First-principles data

[r2SCAN] cubic ReScK₂O₆ (space group Fm-3m, No. 225): mass density = 5.29 g/cm3, energy relative to competing phases = 23 meV atom⁻¹, cohesive energy E_c = 5.48 eV atom⁻¹
[r2SCAN] tetragonal Al₄Y₅Ca₃ (space group P4/mmm, No. 123): magnetic moment = 0.00 μB per atom
[r2SCAN] hexagonal PtAs (space group P6₃/mmc, No. 194): volume = 17.8 A^3/atom
[isotropic Eliashberg theory in PBEsol] orthorhombic Pd₃NaH₂ (space group Cmmm, No. 65): T_c (isotropic Migdal–Eliashberg) = 2.5 K
[Boltzmann equation in PET-MAD, on a structure that the potential relaxed and DFT didn't] orthorhombic SnBa₃Se₄I₂ (space group Cmc2₁, No. 36), temperature: 300: relative weight of the Wigner coherence term in κ_lat at 300 K (BTE with an ML interatomic potential) = 28 %, fraction of the scattering of heat-carrying phonons arising from four-phonon (4ph) processes at 300 K in a Boltzmann transport calculation with a machine learning interatomic potential (MLIP) = 8 %, κ-weighted median phonon MFP (MLIP, BTE, 300 K) = 14.3 nm
[rev-vdW-DF2] NbBr2F (space group C2/m): volume = 23.7 A^3/atom
[r2SCAN] orthorhombic ZrCuTlSe₃ (space group Cmcm, No. 63): formation enthalpy = -1.03 eV atom⁻¹
[r2SCAN] orthorhombic ZnAc₂O₄ (space group Cmce, No. 64): VB1–VB2 splitting at the VBM = 1.60 eV, minimum interband spacing to the next-higher band over near-edge electron states = 1.09 eV, minimum VB1–VB2 splitting over states near the VBM = 1.51 eV
[HSE06] BiNbO4 (space group C2/c): magnetic moment = 0.00 μB per atom
[HSE06] B-Ta2O5 (space group C2/c): volume = 12.0 A^3/atom [observed: Ta2O5 (Pmmm): volume 12.73 Å³/atom (diffraction)]
[r2SCAN] trigonal Bi₂Po (space group P-3m1, No. 164): −ε′/ε″ (250 nm) = 1.21, reflectance at 250 nm = 57 %, visible light transmission (VLT) at 10 nm film thickness = 9 %, reflectance difference between polarizations at 250 nm = 9 points
[r2SCAN with spin-orbit coupling] SbSI (space group Pnma): r2SCAN spin splitting at the valence band maximum = 0.000 meV, Rashba spin-orbit coupling strength at the top of the valence band in r2SCAN = 0.00 eV Å, r2SCAN spin splitting at the conduction band minimum = 0.000 meV, Rashba coupling strength α_R at the bottom of the conduction band in r2SCAN = 0.00 eV Å, valley splitting energy at the top of the valence band with the r2SCAN meta-GGA = 0.000 meV
[an optimally tuned hybrid with spin-orbit coupling] hexagonal HgRb₆Se₄ (space group P6₃mc, No. 186): calculated band gap = 2.97 eV
[r2SCAN] hexagonal Sn₃Zr₅ (space group P6₃/mcm, No. 193): rms electron velocity at the Fermi level = 3.41 10⁵ m/s, ratio of the second-smallest to the smallest plasma frequency = 1.0
[PBEsol, for the best-conducting or the mean polarisation] tetragonal CuPt₇Zr₄Sc₄ (space group P4/mmm, No. 123), wavelength: 633, thickness: 10 (remark: above a zero of ε1 at 2.62 eV that is too damped to count): lowest plasmon energy for the most conductive or the average polarisation = 12.76 eV
[r2SCAN+rVV10, from the optical spectrum] tetragonal Os₂YSi₂ (space group I4/mmm, No. 139): Drude plasma energy ħω_p = 4.84 eV